formula & space group & system & method & remark & result & observed \\
\hline
BiAsS3 & Pnma & (010) surface, 7.5 Å film & HSE06 & - & VBM depth below vacuum 5.71 eV & - \\
Cu3Au-type Pt3Ti & - & Pt-site Sc (ScPt), Sc doping level: 3.7% & HSE06 & - & density of states N(E) averaged over approximately EF ± 0.4 eV 0.416 states/eV per atom & - \\
triclinic NbBiO4 & - & Bi-site Sr (SrBi) (6-fold site), Sr doping level: 25% & DD-r2SCANH & - & calculated largest energy gap near the Fermi level 2.503 eV; calculated HOMO-LUMO energy gap ΔEHL 1.147 eV; total magnetic moment per cell 1 μB; largest on-site spin moment 0.194 μB & NbBiO4 (P-1): optical gap = 3.36 eV (at an unstated temperature, by diffuse reflectance, on a polycrystal) \\
V2IrTe6 & C2/m & - & SevenNet-l3i5 (machine-learned potential) & - & atomic volume 25.8 A^3/atom & - \\
SnNiSc (100) surface & Pnma, #62 & 13.2 Å thick film & GGA-PBEsol & - & workfunction 4.34 eV & - \\
HfTaNbC3 & P3m1 & B substituting for C (site 5 of 6), 1 in 24 & r²SCAN & - & density of states N(E) averaged over approximately EF ± 0.4 eV 0.359 states/eV per atom & - \\
FeMn2Hf3 (110) surface & P4/mmm, #123 & 8.8 Å thick film & GGA-PBEsol & - & surface energy 2.36 J/m² & - \\
CrMnF5 & C2/c, #15 & Mn-site Al (AlMn), on 1 of 4 sublattice sites & r2SCAN+rVV10 & doubtful: it includes the strain energy of another functional's geometry & substitution energy -1.43 eV & - \\
In4CdSb4S (11-20) surface & R3m, #160 & 6.8 Å thick film & HSEsol & - & calculated band-gap energy 0.91 eV & - \\
Ti3NSe & Cmcm & (110) surface, 6.1 Å film & r²SCAN & - & average nearest-neighbour interatomic distance 2.112 angstrom; film thickness t from the outermost nuclear positions 5.399 angstrom; separation of the closest pair of atoms 1.966 angstrom & - \\
InZn2AgSr (100) surface & Imm2, #44 & 6.5 Å thick film & optPBE-vdW & doubtful: it includes the strain energy of another functional's geometry & surface energy 0.76 J/m² & - \\
AuPt3 (110) surface & Pmmm, #47 & 4.6 Å thick film & WC & doubtful: it includes the strain energy of another functional's geometry & surface energy 1.66 J/m² & - \\